PET-OMAD-S (machine-learned potential) predicts that GeSn₂ in P3̄m1 has a cell volume per atom of 30.6 Å³/atom.
PBE gives Na₂Rb₂PCl in R3̄m a cell volume per atom of 39.5 Å³/atom.
PBEsol gives BaSrZr2O6 in Cmmm a cell volume per atom of 14.2 Å³/atom.
PET-OMat-S (machine-learned potential) gives Pt₄GeSi₃ in Pm a cell volume per atom of 15.7 Å³/atom.
CHGNet 0.3.0 (machine-learned potential) gives Re₂VAl in F4̄3m a cell volume per atom of 14.3 Å³/atom.
PBEsol gives AgCu6In5 in P3m1 a cell volume per atom of 17.3 Å³/atom.
PBE predicts that NbHfPb₂O₆ in I4/m has a cell volume per atom of 13.9 Å³/atom.
PET-OMat-S (machine-learned potential) predicts that VZrN₂ in R3̄m (P = 6 GPa) has a cell volume per atom of 10.3 Å³/atom.
LDA gives AlScN₂ in Imma a cell volume per atom of 9.6 Å³/atom.
PBE predicts that IrMn₆Ge₄ in R3̄m has a cell volume per atom of 13.7 Å³/atom.
MACE-MPA-0 (machine-learned potential) gives Ag2Sb2S3Te3 in Cm a cell volume per atom of 29.3 Å³/atom.
CHGNet 0.3.0 (machine-learned potential) gives Sn3SeTe2 in P-3m1 (at 1 GPa) a cell volume per atom of 30.2 Å³/atom.
PET-OMat-S (machine-learned potential) predicts that MoWAl in Imm2 (P = 16 GPa) has a cell volume per atom of 14.7 Å³/atom.
As measured, Ca2CuO2Cl2 (I4/mmm) has a volume of 15.99 Å³/atom (diffraction). rev-vdW-DF2 gives Ca2CuO2Cl2 in I4/mmm a cell volume per atom of 15.9 Å³/atom.
r²SCAN gives SnLiS₃ in P4mm a cell volume per atom of 24.7 Å³/atom.
SevenNet-0 (machine-learned potential) predicts that ZnPbTe₂ in I4/mcm (P = 2 GPa) has a cell volume per atom of 28.1 Å³/atom.